When matlockite-type strontium fluorochloride (P4/nmm, tetragonal) is calculated with BLYP, the volume is 21.2 Å³/atom. Measurements on it find a volume of 19.74 Å³/atom (diffraction). We ran vdW-DF2 on cubic CsPbCl3 (Pm-3m) and found that its lattice constant a is 5.796 Å. Measurements on it find a = 5.605 Å (perovskite, high-temperature form, above 47 C).